Simulation summary

## α-Al2O3 (space group No. 167)
a learned potential, at 300 K with vibrations, on a structure that the potential relaxed and DFT didn't results
volume at 300 K with vibrations by a learned potential: 8.50 Å³ per atom
observed: volume = 8.50 Å³/atom (diffraction)

## Ti2AuZnSb3 (space group P4/mbm)
r²SCAN+rVV10 results
net moment: 0.00 μB per atom

## monoclinic Ba4SnC3 (space group No. 12)
AFQMC on cohesion (against r²SCAN) results
correction by AFQMC to the cohesive energy: -0.17 eV per atom

## orthorhombic Na3Co2NiGeAs2 (space group No. 59), spin-paired calculation
r2SCAN meta-GGA results
density: 4.93 g/cm³
cohesive energy: 3.27 eV/atom
states at Fermi level: 0.716 per eV per atom